As measured, BaTiO3 (P4mm) has a volume of 12.86 Å³/atom (diffraction).
Q: What does r2SCAN give for tetragonal perovskite BaTiO3?
A: The volume per atom is 12.9 Å3/atom.